r2SCAN+D3(BJ) run on lithium bifluoride (LiHF2) (space group R-3m) finished: mean atomic volume = 8.3 Å³/atom
r2SCAN run on AgCuSn (space group F-43m) finished: E_form = 0.09 eV atom⁻¹
PBEsol run on B2 YZn (space group Pm-3m) (remark: doubtful) finished: electron-phonon coupling strength λ = 0.780
PBEsol run on Cd4TeS3 (space group Cm) finished: E_form = -0.53 eV atom⁻¹
PW91 run on InAlO3 (space group R3m) finished: c33 = 303.5 GPa, c44 = 101.4 GPa, VRH Poisson's ratio = 0.291, aggregate compressional wave velocity V_P = 7.255 km s⁻¹, polycrystalline transverse sound velocity = 3.938 km s⁻¹, θ_D from the mean sound velocity = 581.6 K
PBEsol run on hexagonal niobium diboride, uniaxial strain ∥ [0001]: +1% finished: lowest zone-center optical phonon frequency (negative if imaginary) = 429.0 1/cm, average distance an electron travels between collisions at 300 K = 7.262 nm
LDA run on MoSi2-type OsAl2, biaxial ε_∥ = +0.5%, (110) plane finished: energy relative to the unstrained structure = 0.957 meV atom⁻¹, mean in-plane stress (negative in compression) = 2.274 GPa
r2SCAN run on NiAs-type ScTe (space group P63/mmc), +2.4% uniaxial strain along [0001] (remark: without LO-TO splitting) finished: highest optical phonon frequency at Γ = 207 1/cm
PBEsol run on Mg4H5F3 (space group Imm2) finished: mean atomic volume = 10.4 Å³/atom
r2SCAN run on titanium orthosilicate (TiSiO4) (space group I-4), in the GeSiO4 lattice (remark: doubtful) finished: hole conductivity effective mass (directional harmonic mean) = 4.650 m_0
PBEsol run on NaMoO2 (space group R-3m) (remark: without LO-TO splitting) finished: highest optical phonon frequency at Γ = 635 1/cm
HSE06 run on InAl2N3 (space group P3m1), biaxial ε_∥ = -3%, (0001) plane finished: calculated band-gap energy = 2.16 eV
optB88-vdW run on hexagonal close-packed lanthanum finished: mean atomic volume = 38.8 Å³/atom; vs experiment: La (Fm-3m): volume = 37.03 Å³/atom (diffraction)
PBEsol run on Al2PSb (space group R-3m) finished: E_form = -0.17 eV atom⁻¹
LDA run on HfBe (space group Cmmm) (remark: doubtful: it includes the strain energy of another functional's geometry) finished: mixing enthalpy (reference states: Be and Hf, both in space group P63/mmc) = -138.2 meV atom⁻¹
PBEsol run on beryllium carbide (Be2C) (space group Fm-3m), uniaxial strain ∥ [111]: -0.8% finished: lattice constant a = 4.301 angstrom, density ρ = 2.507 g/cc, average distance from each atom to its closest neighbor = 1.851 angstrom, shortest C–neighbor distance in the first coordination shell = 1.851 angstrom, longest center-to-vertex distance in the C coordination polyhedron = 1.866 angstrom, ⟨ε_⊥⟩ = 0.093 %; vs experiment: unstrained Be2C (CaF2 type, Fm-3m): a = 4.33 Å; unstrained Be2C (Fm-3m): density = 2.44 g/cm³ (X-ray)
r2SCAN run on rock-salt lanthanum monotelluride, under 3 GPa (remark: doubtful) finished: electron-phonon coupling strength λ = 0.467
GLLB-SC run on AlBAs2 (space group P3m1) (remark: doubtful) finished: average electron effective mass = 0.26 m_0
GFN1-xTB (tight binding) run on 3C-SiC (space group F-43m), -1.2% uniaxial strain along [110] finished: average electron effective mass = 0.43 m_0; vs experiment: unstrained SiC (zincblende, F-43m): electron mass = 0.31 m_e
PBEsol run on WMoC (space group I-4m2) finished: E_form = -0.10 eV atom⁻¹
PBEsol run on zinc-blende indium antimonide finished: mean atomic volume = 34.7 Å³/atom; vs experiment: volume = 34.12 Å³/atom (diffraction)
PBEsol on HSE06 bands+SOC run on SrGaSiH (space group P3m1), biaxial ε_∥ = +1.2%, (0001) plane finished: isotropically averaged electron mobility μ_e at 300 K = 246.6 cm²/Vs, average electron mobility μ_e parallel to the strain plane at 300 K = 323.2 cm²/Vs, electron mobility μ_e normal to the strain plane at 300 K = 93.24 cm²/Vs, directionally averaged hole mobility at 300 K = 283.7 cm²/Vs, average hole mobility in the strained plane at 300 K = 311.3 cm²/Vs, hole drift mobility perpendicular to the plane of strain (T = 300 K) = 228.5 cm²/Vs
PBEsol+D3(BJ) run on B1 strontium oxide, biaxial ε_∥ = -1%, (111) plane finished: energy relative to the unstrained structure = 2.037 meV atom⁻¹, mean in-plane stress (negative in compression) = -1.939 GPa
rigid-ion Morse (force field) run on ilmenite magnesium metastannate finished: mean atomic volume = 11.5 Å³/atom
PBEsol run on Hf3SiN4 (space group Pm-3m) finished: density of states within about 0.2 eV of the Fermi energy = 0.284 states/eV per atom, VRH shear modulus G = 119.8 GPa, VRH Young's modulus = 308.7 GPa, c11 = 507.1 GPa, c12 = 110.8 GPa, c44 = 84.52 GPa
PBEsol run on antifluorite magnesium germanide finished: mean atomic volume = 21.4 Å³/atom
HSE06@PBE run on monoclinic hafnium oxide finished: calculated band-gap energy = 5.89 eV; vs experiment: band gap = 5.8 eV (monoclinic)
PBE+D3 run on zinc-blende aluminum phosphide (space group F-43m), biaxial ε_∥ = -1%, (001) plane finished: calculated band-gap energy = 1.51 eV; vs experiment: unstrained AlP (F-43m): band gap = 2.5 eV (4 K, excitonic edge of the indirect gap)
PBEsol run on InAlN2 (space group R-3m) finished: c33 = 470.0 GPa, c44 = 121.1 GPa, VRH Poisson's ratio = 0.241, aggregate compressional wave velocity V_P = 7.628 km s⁻¹, polycrystalline transverse sound velocity = 4.458 km s⁻¹, θ_D from the mean sound velocity = 674.3 K
r2SCAN run on B1 titanium carbide finished: mean atomic volume = 10.1 Å³/atom; vs experiment: volume = 10.13 Å³/atom (diffraction)
WC run on w-boron nitride (space group P63mc) finished: average electron effective mass = 0.41 m_0
r2SCAN run on HfNbSi (space group P3m1) finished: E_form = -0.17 eV atom⁻¹